revPBE+D3 predicts that rock-salt YS in Fm-3m has a longitudinal speed of sound of 5.81 km/s, a transverse speed of sound of 3.11 km/s and a Debye temperature of 348 K. In experiments on it, the longitudinal speed of sound is 5.79 km/s (from the elastic constants, on a single crystal), the transverse speed of sound is 3.18 km/s (from the elastic constants, on a single crystal) and the Debye temperature is 370 K (from elastic constants, calculated from measured sound velocities, sound velocity).
SCAN gives AlV₂C MAX phase a longitudinal speed of sound of 8.64 km/s, a transverse speed of sound of 5.25 km/s and a Debye temperature of 758 K. When it is measured, the longitudinal speed of sound is 7.989 km/s (polycrystal, ultrasonic speeds of sound), the transverse speed of sound is 4.91 km/s (by ultrasonic pulse echo, on a polycrystal) and the Debye temperature is 681 K (211 MAX phase, calorimetric).
DFT-PBE gives fcc Cu a longitudinal speed of sound of 4.87 km/s, a transverse speed of sound of 2.41 km/s and a Debye temperature of 346 K. When Cu (Fm-3m) is measured, the longitudinal speed of sound is 4759 m/s (annealed), the transverse speed of sound is 2.25 km/s (torsion wave in bar) and the Debye temperature is 310 K (fcc, 298 K).
RPBE predicts that magnetite (Fe₃O₄) has a longitudinal speed of sound of 6.65 km/s, a transverse speed of sound of 3.16 km/s and a Debye temperature of 477 K. Experiment gives it a longitudinal speed of sound of 7400 m/s (magnetite, average over directions), a transverse speed of sound of 3407 m/s (magnetite, inverse spinel, single crystal, isotropic average from single-crystal constants, GHz ultrasonic interferometry) and a Debye temperature of 334 K (300 to 800 K, effective value for Fe on tetrahedral A site only, from recoil-free fraction, Mössbauer line areas).
LAK gives α-La₂S₃ a longitudinal speed of sound of 4.91 km/s, a transverse speed of sound of 2.59 km/s and a Debye temperature of 289 K. Measurements on it find a Debye temperature of 317 K (α).
MS2 predicts that tetragonal InTlTe₂ in I4/mcm, #140 has a longitudinal speed of sound of 2.44 km/s, a transverse speed of sound of 1.43 km/s and a Debye temperature of 148 K. As measured, it has a Debye temperature of 148 K (TlSe type).
LAK gives Cu3Au-type Rh₃Hf a longitudinal speed of sound of 5.24 km/s, a transverse speed of sound of 2.92 km/s and a Debye temperature of 384 K. In the lab, it shows a Debye temperature of 400 K (calorimetric, annealed 3 h at 1700 C).
LAK gives alpha-Ti in P63/mmc a longitudinal speed of sound of 6.68 km/s, a transverse speed of sound of 3.67 km/s and a Debye temperature of 464 K. As measured, it has a longitudinal speed of sound of 6070 m/s (298 K), a transverse speed of sound of 3.125 km/s (polycrystal, 295 K) and a Debye temperature of 430 K (hcp).